{"formula": "vulcanite copper(II) telluride", "xc": "HSE", "average volume per atom [A^3/atom]": 24.4, "lab value": "volume 22.45 Å³/atom (diffraction)"}
{"formula": "NaInSn", "sg": "F-43m", "xc": "r²SCAN", "net spin moment [μ_B/atom]": 0.00}
{"formula": "Cs₂PbCuCl₆", "sg": "No. 139", "xc": "r2SCAN+rVV10", "volumetric mass density [g/cm^3]": 4.41, "energy above the convex hull of competing phases [meV/atom]": 13, "cohesive energy [eV per atom]": 3.31}
{"formula": "Cs₂RbHgF₅", "sg": "No. 46", "xc": "r²SCAN", "E_form [eV per atom]": -2.48}